{"compound": "Sr2FeZnO6", "space_group": "Fm-3m, #225", "system": "pressure: 9 GPa", "method": "TM", "net moment [μB/atom]": 0.4}
{"compound": "Fe8Al", "space_group": "I4/mmm, #139", "method": "optB88-vdW", "density of states within about 0.2 eV of the Fermi level [states/eV per atom]": 0.935, "spin polarisation near the Fermi level [%]": 34.24, "largest spin moment on one atom [μB]": 2.057}
{"compound": "La5TiSe4", "space_group": "I4/m, #87", "method": "PET-OMat-S (machine-learned potential)", "lowest optical phonon at the zone centre (negative if imaginary) [cm⁻¹]": 44.15}
{"compound": "CdAl4Sb4Se", "space_group": "R3m, #160", "system": "-1.2% uniaxial strain parallel to [11-20]", "method": "HSE06 hybrid DFT", "calculated band gap [eV]": 1.5}
{"compound": "LaSO", "space_group": "Cmce, #64", "experiment": "band gap = 2.56 eV (powder, diffuse reflectance)", "method": "PBE0@PBE", "calculated band gap [eV]": 3.3}
{"compound": "Mg3Y2LuN3O3", "space_group": "C2/m, #12", "method": "HSE06 hybrid DFT", "mean electron mass [m_e]": 0.30}
{"compound": "HfTaSnTe6", "space_group": "P3m1", "method": "OFR2", "density of states within about 0.2 eV of the Fermi level [states/eV per atom]": 0.466}
{"compound": "Mg6Pd8SbAs", "space_group": "P2/m, #10", "system": "+0.5% (001) biaxial strain", "method": "PET-MAD-S 1.6 (machine-learned potential)", "energy relative to the unstrained cell [meV/atom]": 0.446, "mean in-plane stress, positive in tension [GPa]": 0.904}
{"compound": "SrFe2Se6", "space_group": "P-31m, #162", "system": "pressure: 0.5 GPa", "method": "DFT (PBEsol)", "remark": "doubtful: the cell's symmetry or starting geometry may have kept it from a lower structure", "volume [Å³/atom]": 22}
{"compound": "In4AlP3As2", "space_group": "I-4m2, #119", "method": "MACE-MPA-0 (machine-learned potential)", "energy of formation [eV/atom]": -0.3}
{"compound": "TaIrCoZn", "space_group": "F-43m, #216", "method": "PET-OMat-S (machine-learned potential)", "volume [Å³/atom]": 14}
{"compound": "MgHg3STe3", "space_group": "Amm2", "method": "HSEsol", "calculated band gap [eV]": 0.2}
{"compound": "Cd2HgMgTe4", "space_group": "Cm, #8", "method": "PET-OMat-S (machine-learned potential)", "energy of formation [eV/atom]": -0.5}
{"compound": "Hg3GeO4", "space_group": "P1, #1", "system": "+1.5% (100) biaxial strain", "method": "DFT-LDA", "remark": "doubtful", "hole mass (harmonic mean over directions) [m_e]": 1.198}
{"compound": "C30H20", "space_group": "P-1, #2", "system": "pressure: 2 GPa", "method": "PET-OMAD-S+D3(BJ) (machine-learned potential)", "volume [Å³/atom]": 8}
{"compound": "Tl2O6BrCl", "space_group": "R3m", "method": "r²SCAN0+SOC", "remark": "doubtful: it relaxed to a cell whose proportions differ from the given one's by over 8%", "calculated smallest direct gap [eV]": 6.485}
{"compound": "NiPdCu4Zn6", "space_group": "I4/mmm", "method": "r2SCAN meta-GGA", "remark": "doubtful: the k-mesh, or the interpolation on it, may be too coarse", "lattice constant a [Å]": 4.045, "lattice constant c [Å]": 18.46}
{"compound": "Pt5S8Se2", "space_group": "P-3m1", "system": "at 1.5 GPa", "method": "HSE06+D3", "calculated smallest direct gap [eV]": 1.321}
{"compound": "BiAs7Se12", "space_group": "Pm, #6", "method": "N12", "remark": "doubtful: it includes the strain energy of another functional's geometry", "energy of formation [eV/atom]": -0.1}
{"compound": "Cu2HgSnS2Se2", "space_group": "C2", "method": "GAM", "energy of formation [eV/atom]": -0.2}
{"compound": "Fe2Co5", "space_group": "R-3m, #166", "method": "SevenNet-0 (machine-learned potential)", "volume [Å³/atom]": 10}
{"compound": "VMnPd6", "space_group": "P4/mmm, #123", "method": "MACE-MPA-0 (machine-learned potential)", "shear modulus (Hill average) [GPa]": 74.47, "Young's modulus (Hill average) [GPa]": 193.6, "elastic constant C11 [GPa]": 274.1, "elastic constant C12 [GPa]": 79.99, "elastic constant C13 [GPa]": 130.2, "elastic constant C33 [GPa]": 221.6}
{"compound": "Pb6STe5", "space_group": "C2/m, #12", "system": "+2% (010) biaxial strain, out-of-plane dimension fixed", "method": "r2SCAN meta-GGA", "mean distance to the nearest neighbour [Å]": 3.207, "shortest distance from S to its first shell of neighbours [Å]": 3.102, "longest distance from S to its first shell of neighbours [Å]": 3.132}
{"compound": "MnCo4Al2Cd", "space_group": "Pmmm, #47", "method": "DFT (PBEsol)", "volume [Å³/atom]": 12}